Compound, Symmetry, System, Method, Remark, Result, experimental value
BeHg4S5, I-4, -, HSE06 hybrid DFT, -, computed bandgap energy 1.2 eV, -
Mg₃Au₂In, P4/mmm, "(101) surface, 12.5 Å film", r2SCAN+D3(BJ)-ATM, doubtful: it includes the strain energy of another functional's geometry, surface energy σ 1.1 J m-2, -
MnNi₂Cu, I4/mmm, -, GGA-PBEsol, -, elastic stiffness coefficient c12 143.1 GPa; elastic stiffness coefficient c13 164.0 GPa; elastic stiffness coefficient c33 238.6 GPa; elastic stiffness coefficient c44 137.2 GPa; maximum spin magnetic moment on a single atom 3.049 μ_B; VRH Poisson's ratio 0.303, -
CoNi2Al2, -, "(001) film, about 7 Å thick (on the ordered crystal's own axes), with Ag for the outermost Ni", TASK, -, computed bandgap energy 0.0 eV, -
In7As3Sb4, R3m, -, PET-OMat-S (machine-learned potential), -, Voigt–Reuss–Hill shear modulus 19.28 GPa; E_Hill 49.90 GPa; elastic stiffness coefficient c11 70.03 GPa; elastic stiffness coefficient c12 28.43 GPa; elastic stiffness coefficient c13 21.80 GPa; elastic stiffness coefficient c33 79.03 GPa, -
CdZn3STe3, Pm, "neutral S vacancy (next to 2 Cd and 2 Zn), 32-atom cell", r2SCAN meta-GGA, -, average outward displacement of the defect's nearest neighbors -0.258 Å; largest displacement of a host atom 0.584 Å, -
Cu₂SiS₃, Imm2, "(010) surface, 10.8 Å film", HISS, -, computed bandgap energy 1.8 eV, bulk Cu2SiS3 (phase not stated): band gap = 2.56 eV
HfCoIn₅, P4/mmm, "cadmium substituting for indium (CdIn) (12-fold site), 1 in 20", r2SCAN meta-GGA, -, density of states within about 0.4 eV of the Fermi energy 0.414 states/eV per atom, -
Li₂PdBr₆, P3̄1m, -, PBEsol+SOC, -, computed largest eigenvalue gap in the neighborhood of the Fermi level 1.003 eV; computed HOMO-LUMO energy gap ΔE_HL 1.003 eV, -
V5Cr, P63/mmc, "(10-10) surface, 4.3 Å film", HSE06 hybrid DFT, -, work function 4.1 eV, -
SrAgTeF, P4/nmm, "(100) surface, 6.4 Å film", HISS, -, computed minimum direct band gap 1.368 eV, -
FeCo6Pd, P3m1, "(11-20) surface, 5.0 Å film", HSE12, doubtful: it includes the strain energy of another functional's geometry, surface energy σ 1.5 J m-2, -
MgScZn₃, P2₁/m, "neutral magnesium antisite on the zinc site (MgZn) (3-fold site), 40-atom cell", r2SCAN meta-GGA, -, average outward displacement of the defect's nearest neighbors 0.064 Å; largest displacement of a host atom 0.120 Å, -
RuSeTe, P2₁/c, -, GGA-PBEsol, -, m_e* 0.76 m0, -
SrSn2Te3, P-3m1, "neutral O interstitial, 24-atom cell, from the pure elements", HSE06 hybrid DFT, doubtful: it includes the strain energy of another functional's geometry, defect formation enthalpy ΔH_f -1.4 eV, -
CdGaNO, Pca21, "(110) surface, 8.9 Å film", LAK, -, computed bandgap energy 1.2 eV, -
Sr2CoPtN, P4/mmm, -, r2SCAN meta-GGA, -, lattice constant a 5.356 Å; lattice constant c 3.484 Å, -
Fe₂Ni₅, C2/m, "(100) surface, 15.0 Å film", EAM (force field), -, surface energy σ 2.0 J m-2, -
M'-type yttrium tantalate, -, "selenium substituting for oxygen (SeO) (4-fold site), 6.25% Se", vdW-DF3-opt2, -, computed largest eigenvalue gap in the neighborhood of the Fermi level 3.257 eV; computed HOMO-LUMO energy gap ΔE_HL 3.257 eV, "undoped YTaO4 (P2/c): band gap = 5.1 eV (powder, absorption edge and luminescence excitation)"
Ag₂HgGeSeTe₃, Cm, "(010) surface, 13.3 Å film", vdW-DF2, -, E_vac − E_VBM 5.6 eV, -
Ni2Mn3O8, C2/m, "Fe substituting for Ni, 1 in 8", N12, doubtful: it includes the strain energy of another functional's geometry, ΔE_sub -0.6 eV, -
LaRh₂NiGa₄, R3̄m, "neutral vacancy on the lanthanum sublattice (VLa), 32-atom cell", GGA-PBEsol, -, density of states within about 0.4 eV of the Fermi energy 0.473 states/eV per atom, -
Ti₃ZnN, P6₃/mmc, "(101̄0) surface, 4.9 Å film", HSE06 hybrid DFT, -, density of states within about 0.2 eV of the Fermi energy 0.843 states/eV per atom, -
FePt₆Cu, Fm3̄m, -, r2SCAN meta-GGA, not the ground state, density of states within about 0.4 eV of the Fermi energy 0.794 states/eV per atom; spin polarization around the Fermi energy -7.99 %; maximum spin magnetic moment on a single atom 3.543 μ_B, -
Ag2ClF2, Fddd, "Te substituting for Cl, 1 in 6", r2SCAN+SOC, -, density of states within about 0.4 eV of the Fermi energy 0.483 states/eV per atom, -
Hf₂ZrTaS₈, C2/m, "freestanding sheet, 2 layers", rVV10, -, computed bandgap energy 0.0 eV, -
MgSc4AgZn2, C2/m, -, WC, -, density of states within about 0.4 eV of the Fermi energy 0.941 states/eV per atom, -
MnPd₉Ag₂, P4/mmm, "cobalt substituting for palladium (CoPd) (site 1 of 4), 1 in 18", GGA-PBEsol, -, density of states within about 0.4 eV of the Fermi energy 0.966 states/eV per atom; spin polarization around the Fermi energy -3.92 %; net spin magnetic moment per cell 11.98 μ_B; maximum spin magnetic moment on a single atom 3.776 μ_B, -
Sc₇SnO₁₂, P1, middle pair, r2SCAN meta-GGA, -, computed largest eigenvalue gap in the neighborhood of the Fermi level 2.525 eV; computed HOMO-LUMO energy gap ΔE_HL 1.712 eV, -
MgAuP, P3m1, -, HSE06 hybrid DFT, -, computed bandgap energy 0.0 eV, -
Ti₆CoS₂, P6̄2m, "(101̄0) surface, 17.3 Å film", GGA-PBEsol, -, density of states within about 0.2 eV of the Fermi energy 0.801 states/eV per atom; spin polarization around the Fermi energy 3.76 %; maximum spin magnetic moment on a single atom 0.446 μ_B, -
Pd₂AuSn, P4/mmm, "cadmium substituting for tin (CdSn), 1 in 8", vdW-DF2, -, density of states within about 0.4 eV of the Fermi energy 0.452 states/eV per atom, -